Relaxed structures from a DFT study of interstitial Co in As2Se3 (C2/m)

They can include metastable forms and reference structures, such as a clean host or a free molecule. Learned potentials proposed many of the starting structures, and made any amorphous part.

A periodic cell (As20CoSe30, charge +3), relaxed in DD-RSH-CAM:
51
Lattice="-0.8078 0 9.4708 6.8407 -9.333 0.0162 6.8407 9.333 0.0162" pbc="T T T"
Se 5.035 -5.608 0.31
Se 5.034 -1.857 0.31
Se 11.863 0.059 0.28
Se 5.023 1.809 0.262
Se 4.947 5.6 0.611
As 9.387 -3.73 1.105
As 2.761 -1.938 1.243
As 9.604 3.809 1.262
As 9.37 0.168 1.368
As 2.526 1.703 1.351
Se 7.095 -7.481 2.657
Se 7.091 0.015 2.657
Se 7.046 3.955 2.731
Se 7.044 7.241 2.734
Se 7.126 -3.733 2.99
Co 5.102 5.597 3.033
Se 3.595 -3.734 3.135
Se 10.453 -1.859 3.165
Se 3.613 3.719 3.154
Se 3.236 -0.001 3.288
Se 10.074 1.867 3.306
As 0.961 0.028 4.04
As 7.797 1.841 4.056
As 8.264 5.599 4.172
As 8.3 -5.432 4.281
As 8.297 -2.031 4.276
As 4.858 -5.601 5.375
As 4.859 -1.865 5.377
As 11.651 0.014 5.391
As 4.812 1.854 5.377
As 4.863 5.598 5.425
Se 9.334 -3.73 6.044
Se 2.629 -1.885 6.26
Se 9.47 3.751 6.277
Se 9.44 -0.059 6.401
Se 2.6 1.924 6.384
Se 5.848 3.756 6.638
Se 5.847 7.442 6.636
Se 5.814 -3.733 6.72
Se 5.771 -7.477 6.772
Se 5.772 0.008 6.776
As 3.341 -3.733 8.008
As 3.419 -0.035 8.209
As 10.257 1.902 8.225
As 10.156 -1.641 8.267
As 3.313 3.508 8.251
Se 7.853 -5.649 9.127
Se 7.854 -1.821 9.124
Se 7.913 5.598 9.133
Se 1.015 -0.041 9.188
Se 7.855 1.907 9.206

A periodic cell (As20CoSe30, charge +3, net moment 2 μB), relaxed in DD-RSH-CAM:
51
Lattice="-0.8078 0 9.4708 6.8407 -9.333 0.0162 6.8407 9.333 0.0162" pbc="T T T"
Se 5.026 1.836 0.24
Se 5.077 -5.604 0.277
Se 5.078 -1.878 0.27
Se 11.863 0.021 0.25
Se 4.936 5.595 0.33
As 9.407 -3.733 1.124
As 2.79 -1.912 1.24
As 9.631 3.785 1.255
As 9.382 0.136 1.389
As 2.544 1.735 1.381
Se 7.128 -7.488 2.689
Se 7.127 0.033 2.683
Se 7.165 3.867 2.683
Se 7.164 7.338 2.689
Se 7.136 -3.735 2.934
Co 5.088 5.6 2.93
Se 3.613 -3.735 3.125
Se 10.355 -1.722 3.225
Se 3.319 -0.043 3.245
Se 10.157 1.916 3.249
Se 3.515 3.593 3.226
As 1.056 -0.014 4.047
As 7.897 1.887 4.059
As 8.286 5.6 4.137
As 8.211 -5.484 4.276
As 8.21 -1.982 4.267
As 4.881 -5.597 5.392
As 4.887 -1.872 5.393
As 11.641 0.01 5.417
As 4.797 1.859 5.397
As 4.772 5.603 5.509
Se 9.281 -3.729 6.11
Se 2.642 -1.908 6.246
Se 2.575 1.841 6.347
Se 9.478 3.754 6.259
Se 9.416 0.021 6.362
Se 5.768 -7.468 6.8
Se 5.814 -3.738 6.766
Se 5.773 -0.002 6.795
Se 5.748 3.754 6.75
Se 5.751 7.447 6.753
As 3.348 -3.734 8.039
As 10.111 -1.663 8.219
As 3.415 -0.022 8.216
As 10.251 1.888 8.229
As 3.275 3.523 8.208
Se 7.915 5.606 9.14
Se 7.804 -5.642 9.191
Se 7.8 -1.825 9.188
Se 1.025 -0.053 9.205
Se 7.861 1.935 9.216

A periodic cell (As20CoSe30, charge +2, net moment 1 μB), relaxed in DD-RSH-CAM:
51
Lattice="-0.8078 0 9.4708 6.8407 -9.333 0.0162 6.8407 9.333 0.0162" pbc="T T T"
Se 5.078 -5.605 0.271
Se 5.076 -1.859 0.273
Se 11.836 0.028 0.286
Se 4.998 1.837 0.266
Se 4.94 5.6 0.46
As 9.411 -3.73 1.145
As 2.796 -1.914 1.253
As 9.639 3.783 1.266
As 9.423 0.126 1.377
As 2.569 1.742 1.366
Se 7.124 -7.481 2.71
Se 7.119 0.011 2.708
Se 7.155 3.859 2.712
Se 7.153 7.331 2.713
Se 7.08 -3.73 2.917
Co 5.093 5.6 2.983
Se 3.608 -3.736 3.172
Se 10.319 -1.77 3.205
Se 3.486 3.64 3.196
Se 3.335 0 3.259
Se 10.179 1.861 3.274
As 1.074 -0.005 4.055
As 7.919 1.87 4.072
As 8.158 -1.965 4.23
As 8.27 5.598 4.152
As 8.178 -5.469 4.255
As 4.857 -5.609 5.368
As 4.855 -1.86 5.372
As 11.631 0.011 5.395
As 4.789 1.856 5.379
As 4.793 5.599 5.482
Se 9.312 -3.732 6.096
Se 2.628 -1.876 6.259
Se 9.472 3.741 6.276
Se 9.42 -0.014 6.375
Se 2.579 1.879 6.357
Se 5.809 -3.735 6.722
Se 5.783 3.748 6.693
Se 5.783 7.449 6.696
Se 5.77 -7.487 6.763
Se 5.767 0.018 6.767
As 3.369 -3.732 8.044
As 10.124 -1.672 8.225
As 3.4 -0.029 8.204
As 10.238 1.898 8.216
As 3.281 3.536 8.21
Se 7.83 -5.645 9.168
Se 7.831 -1.825 9.164
Se 1.037 -0.076 9.191
Se 7.88 1.942 9.202
Se 7.936 5.598 9.17

A periodic cell (As20CoSe30, charge +2, net moment 3 μB), relaxed in DD-RSH-CAM:
51
Lattice="-0.8078 0 9.4708 6.8407 -9.333 0.0162 6.8407 9.333 0.0162" pbc="T T T"
Se 5.082 -5.601 0.264
Se 5.081 -1.864 0.266
Se 11.833 0.028 0.279
Se 4.996 1.836 0.26
Se 4.947 5.598 0.358
As 9.419 -3.732 1.1
As 2.799 -1.916 1.25
As 9.641 3.786 1.261
As 9.431 0.126 1.384
As 2.573 1.742 1.377
Se 7.123 -7.479 2.722
Se 7.118 0.008 2.719
Se 7.165 3.85 2.709
Se 7.165 7.342 2.71
Se 7.113 -3.728 2.897
Co 5.097 5.599 2.948
Se 3.624 -3.737 3.176
Se 10.339 -1.75 3.229
Se 3.5 3.619 3.222
Se 3.348 -0.003 3.257
Se 10.191 1.864 3.272
As 1.088 -0.004 4.06
As 7.934 1.871 4.078
As 8.163 -1.952 4.218
As 8.287 5.599 4.157
As 8.184 -5.474 4.251
As 4.851 -5.607 5.371
As 4.85 -1.863 5.373
As 11.62 0.008 5.405
As 4.777 1.857 5.389
As 4.777 5.598 5.529
Se 9.294 -3.733 6.137
Se 2.62 -1.885 6.252
Se 2.557 1.851 6.339
Se 9.462 3.748 6.269
Se 9.399 0.013 6.357
Se 5.811 -3.735 6.721
Se 5.754 3.738 6.747
Se 5.753 7.458 6.748
Se 5.768 -7.482 6.766
Se 5.764 0.011 6.769
As 3.373 -3.731 8.038
As 10.116 -1.673 8.206
As 3.405 -0.029 8.2
As 10.242 1.899 8.21
As 3.273 3.535 8.191
Se 7.814 -5.652 9.176
Se 7.815 -1.819 9.171
Se 1.038 -0.073 9.205
Se 7.882 1.939 9.214
Se 7.932 5.598 9.165

A periodic cell (As20CoSe30, charge +1, net moment 2 μB), relaxed in DD-RSH-CAM with forces of up to 0.10 eV/Å left:
51
Lattice="-0.8078 0 9.4708 6.8407 -9.333 0.0162 6.8407 9.333 0.0162" pbc="T T T"
Se 5.043 -5.582 0.307
Se 5.043 -1.883 0.309
Se 11.833 0.043 0.328
Se 4.991 1.825 0.312
Se 4.997 5.6 0.337
As 9.455 -3.732 1.027
As 2.764 -1.91 1.265
As 9.53 0.084 1.334
As 2.687 1.786 1.318
As 9.604 3.778 1.28
Se 7.127 7.348 2.75
Se 7.08 -7.398 2.769
Se 7.094 -3.732 2.789
Se 7.081 -0.068 2.769
Se 7.128 3.847 2.75
Co 5.054 5.598 2.989
Se 3.571 -3.734 3.172
Se 10.325 -1.738 3.25
Se 3.333 0.009 3.214
Se 10.174 1.857 3.233
Se 3.483 3.603 3.237
As 8.089 -5.519 4.125
As 8.091 -1.944 4.125
As 1.095 0.053 4.05
As 7.935 1.815 4.068
As 8.229 5.6 4.147
As 4.899 -5.574 5.42
As 4.898 -1.891 5.421
As 11.71 0.088 5.443
As 4.869 1.778 5.429
As 5.001 5.599 5.662
Se 9.549 -3.732 6.24
Se 2.644 -1.873 6.268
Se 2.618 1.84 6.343
Se 9.486 3.74 6.285
Se 9.46 0.025 6.358
Se 5.799 -7.406 6.809
Se 5.823 -3.733 6.774
Se 5.797 -0.061 6.812
Se 5.841 3.53 6.806
Se 5.841 7.67 6.806
As 3.347 -3.734 8.082
As 10.198 -1.718 8.117
As 3.356 3.583 8.103
As 3.383 -0.045 8.204
As 10.225 1.911 8.22
Se 7.88 -5.623 9.09
Se 7.88 -1.846 9.089
Se 1.051 -0.047 9.184
Se 7.893 1.912 9.199
Se 7.905 5.598 9.152

A periodic cell (As20CoSe30, charge -1), relaxed in DD-RSH-CAM:
51
Lattice="-0.8078 0 9.4708 6.8407 -9.333 0.0162 6.8407 9.333 0.0162" pbc="T T T"
Se 5.107 -5.569 0.273
Se 5.031 -1.78 0.368
Se 11.828 0.004 0.408
Se 4.898 1.927 0.435
Se 4.866 5.604 0.441
As 9.625 3.795 1.17
As 2.759 -1.915 1.253
As 9.517 0.035 1.287
As 2.59 1.83 1.325
As 9.327 -3.723 1.48
Se 6.861 -3.433 2.631
Se 7.082 3.799 2.633
Se 7 7.327 2.647
Se 6.908 -7.618 2.655
Se 6.992 0.167 2.673
Se 3.454 -3.685 3.146
Se 10.255 1.836 3.085
Se 10.135 -1.821 3.208
Se 3.3 0.009 3.195
Se 3.195 3.761 3.206
As 1.035 -0.123 3.95
As 7.854 -1.715 3.994
As 8.039 1.96 3.966
As 8.053 5.573 4.005
As 8.028 -6.213 4.313
Co 6.459 -4.438 4.774
As 4.864 -6.211 5.182
As 5.016 -1.72 5.511
As 4.823 1.962 5.528
As 4.809 5.577 5.489
As 11.838 -0.117 5.555
Se 2.733 -1.822 6.293
Se 9.572 0.016 6.306
Se 9.694 3.764 6.291
Se 9.411 -3.683 6.353
Se 2.607 1.84 6.415
Se 5.871 0.173 6.821
Se 5.968 -7.616 6.852
Se 6.009 -3.419 6.9
Se 5.781 3.801 6.86
Se 5.864 7.326 6.854
As 3.543 -3.726 8.026
As 3.349 0.027 8.212
As 10.28 1.832 8.173
As 10.107 -1.909 8.251
As 3.242 3.792 8.334
Se 7.836 -1.785 9.14
Se 1.041 0.003 9.093
Se 7.971 1.926 9.062
Se 7.997 5.598 9.062
Se 7.761 -5.571 9.231

A periodic cell (As20CoSe30, charge -1, net moment 2 μB), relaxed in DD-RSH-CAM:
51
Lattice="-0.8078 0 9.4708 6.8407 -9.333 0.0162 6.8407 9.333 0.0162" pbc="T T T"
Se 5.014 -1.8 0.331
Se 5.009 -5.582 0.407
Se 4.947 1.894 0.407
Se 11.836 0 0.458
Se 4.881 5.599 0.522
As 9.475 0.002 1.209
As 2.598 1.849 1.216
As 9.518 3.791 1.201
As 2.756 -1.903 1.291
As 9.43 -3.637 1.491
Se 6.898 -7.635 2.486
Se 6.95 0.173 2.609
Se 6.977 7.307 2.619
Se 6.823 -3.347 2.687
Se 6.956 3.818 2.691
Se 10.134 1.95 3.044
Se 3.415 -3.732 3.151
Se 10.124 -1.809 3.209
Se 3.266 -0.05 3.159
Se 3.271 3.743 3.204
As 0.983 -0.083 3.866
As 7.842 -1.639 4.006
As 7.915 1.961 3.953
As 8.003 5.585 4.031
As 8.172 -6.406 4.257
Co 6.347 -4.694 4.689
As 4.711 -6.567 5.251
As 5.001 -1.655 5.456
As 4.86 1.968 5.517
As 4.946 5.635 5.524
As 11.93 0.237 5.671
Se 2.724 -1.845 6.292
Se 9.586 3.654 6.298
Se 9.506 -3.671 6.365
Se 9.646 -0.001 6.364
Se 2.623 1.92 6.419
Se 6.033 -3.37 6.742
Se 5.853 0.185 6.848
Se 5.853 3.755 6.83
Se 5.93 7.298 6.934
Se 6.051 -7.482 7.197
As 3.425 -3.723 7.924
As 10.216 -1.861 8.114
As 3.386 0.004 8.269
As 3.317 3.827 8.324
As 10.341 1.868 8.363
Se 7.985 5.61 8.942
Se 7.885 -1.793 9.094
Se 1.046 -0.017 9.121
Se 7.945 1.892 9.081
Se 7.845 -5.573 9.181

A periodic cell (As20CoSe30, net moment 3 μB), relaxed in DD-RSH-CAM:
51
Lattice="-0.8078 0 9.4708 6.8407 -9.333 0.0162 6.8407 9.333 0.0162" pbc="T T T"
Se 5.038 -5.604 0.318
Se 5.038 -1.861 0.319
Se 11.846 0.016 0.346
Se 5.005 1.853 0.331
Se 5.009 5.601 0.334
As 9.505 -3.732 1.16
As 2.762 -1.894 1.293
As 9.537 0.038 1.319
As 2.695 1.833 1.302
As 9.602 3.764 1.307
Se 7.067 -7.42 2.724
Se 7.077 -3.733 2.724
Se 7.068 -0.047 2.726
Se 7.102 3.848 2.727
Se 7.102 7.35 2.724
Co 5.14 5.598 3.144
Se 3.537 -3.734 3.156
Se 10.294 -1.792 3.196
Se 3.342 0.012 3.225
Se 10.185 1.854 3.242
Se 3.451 3.655 3.181
As 1.089 0.037 4.02
As 7.932 1.83 4.039
As 8.055 -5.551 4.054
As 8.058 -1.914 4.056
As 8.163 5.6 4.096
As 4.901 -5.591 5.436
As 4.901 -1.875 5.437
As 4.874 1.83 5.448
As 11.713 0.034 5.462
As 4.976 5.6 5.6
Se 9.542 -3.733 6.283
Se 2.658 -1.877 6.298
Se 9.473 0.009 6.334
Se 2.634 1.858 6.319
Se 9.499 3.746 6.312
Se 5.823 -7.44 6.784
Se 5.844 -3.732 6.762
Se 5.824 -0.026 6.786
Se 5.846 3.65 6.827
Se 5.846 7.551 6.826
As 3.346 -3.733 8.101
As 10.197 -1.799 8.166
As 3.379 -0.021 8.2
As 10.22 1.887 8.216
As 3.357 3.663 8.151
Se 7.878 -5.613 9.13
Se 7.878 -1.856 9.13
Se 1.061 -0.028 9.162
Se 7.901 1.892 9.179
Se 7.919 5.599 9.154
